First-principles data

- ordered Ba0.25Ca0.75O [P4/mmm]: SevenNet-l3i5+D3(BJ) (machine-learned potential) mean atomic volume 16 Å^3/atom
- Cd4BeS4Se [R3m]: HSE06 mean atomic volume 24 Å^3/atom
- Mg3CdO4 [Pmmm], +1.5% uniaxial strain along [100]: PBEsol mean atomic volume 10 Å^3/atom
- α-Ta: EAM (force field) mean atomic volume 18 Å^3/atom; vs measured: volume = 18.01 Å³/atom (diffraction)
- w-BN [P63mc]: HISS mean atomic volume 6 Å^3/atom; vs measured: BN (F-43m): volume = 5.91 Å³/atom (diffraction)
- YIr2B2 [Fddd]: r²SCAN mean atomic volume 15 Å^3/atom; vs measured: volume = 14.40 Å³/atom (diffraction)
- W4GaGe [P4/mmm]: r²SCAN mean atomic volume 15 Å^3/atom
- AuBi [Cmcm]: PET-OMAD-S (machine-learned potential) mean atomic volume 25 Å^3/atom
- BeO [P42/mnm], +4.5% (110) biaxial strain: r²SCAN mean atomic volume 8 Å^3/atom; vs measured: unstrained BeO (P42/mnm): volume = 6.97 Å³/atom (diffraction)
- Zn6SeSTe4 [I222], -1.6% (010) biaxial strain: PBEsol mean atomic volume 22 Å^3/atom
- face-centered cubic Ir, ε_[110] = -0.8%, uniaxial: r²SCAN mean atomic volume 14 Å^3/atom; vs measured: unstrained Ir (Fm-3m): volume = 14.15 Å³/atom (diffraction)
- ZnRh3 [I4/mmm]: PBEsol mean atomic volume 13 Å^3/atom